Computed values

PET-OMAD-S (machine-learned potential) predicts that LaPdGaAl (R3m) (remark: without LO-TO splitting) has a highest optical phonon frequency at Γ of 290 1/cm.
MS2 gives BaCuZnAl (R3m) a mean atomic volume of 23.7 Å3/atom.
rMS-RPBEl predicts that TiRh3 (Pm-3m) (uniaxially strained by -3% along [001]) has a mean atomic volume of 13.9 Å3/atom. In experiments on unstrained TiRh3 (Pm-3m), the volume is 13.96 Å³/atom (diffraction).
PBEsol+D3(BJ) predicts that Na2Li2SnO4 (C2/m) has a mean atomic volume of 11.6 Å3/atom.
r2SCAN meta-GGA predicts that CuAg2SbTe4 (Cmmm) (remark: doubtful: the cell and its end members may not have kept one structure) has an Ag3SbTe4–Cu3SbTe4 mixing energy (C2/m endmembers as reference) of 11.34 meV atom⁻¹.
SOGGA gives L12 TiCo3 (+1.5% biaxial (001) strain at constant perpendicular cell length) a lowest optical-branch frequency at the BZ center (negative for an imaginary mode) of 181.3 1/cm.
AM05 gives CsLiZrBr4Cl2 (C2) (remark: doubtful) an effective mass of electrons of 3.37 m0.
r2SCAN meta-GGA predicts that EuNi2Si2 (I4/mmm) has a magnetic moment per atom of 0.00 μB per atom.
r2SCAN meta-GGA gives SnHfO3 (P21/m) a density ρ of 7.942 g/cm^3, a mean NN distance of 2.131 Å, an a-axis length of 5.408 Å, a lattice parameter b of 3.401 Å, a unit-cell parameter c of 8.075 Å and a β (conventional cell) of 103.7 degrees.
MACE-MPA-0 (machine-learned potential) gives BeZn4SeTe4 (Imm2) a lowest optical-branch frequency at the BZ center (negative for an imaginary mode) of 42.30 1/cm.
r2SCAN meta-GGA gives ferroselite (FeSe2) (at 8 gigapascals) an a-axis length of 4.692 Å, a lattice parameter b of 5.660 Å, a unit-cell parameter c of 3.514 Å, a density ρ of 7.608 g/cm^3, a mean NN distance of 2.315 Å and a minimum distance from Fe to its nearest neighbors of 2.315 Å. When FeSe2 (Pnnm) is measured, a = 4.789, b = 5.777, c = 3.579 Å (148 K, diffraction, on the paper's own axes). When FeSe2 (ferroselite, Pnnm) at ambient pressure is measured, the density is 7.21 g/cm³.
HSE06 hybrid DFT predicts that PbHg4S3Se2 (C2/m) has a calculated energy gap of 0.00 eV.
MACE-MPA-0 (machine-learned potential) predicts that NaAlZrO4 (I-4) has a mean atomic volume of 17.2 Å3/atom.
GFN1-xTB (tight binding) predicts that zinc-blende SiGe (F-43m) has a mean atomic volume of 23.1 Å3/atom.
DFT (PBEsol) gives ordered Ba0.5Sr0.5Al2 (F-43m) an E_form of -0.26 eV atom⁻¹.
MACE-MPA-0 (machine-learned potential) gives SrIn2Ag3 (P6/mmm) a VRH shear modulus G of 18.76 GPa, a Young's modulus (Voigt–Reuss–Hill average) of 49.81 GPa, an elastic constant C11 of 70.92 GPa, an elastic constant C12 of 32.48 GPa, an elastic constant C13 of 35.89 GPa and an elastic constant C33 of 85.70 GPa.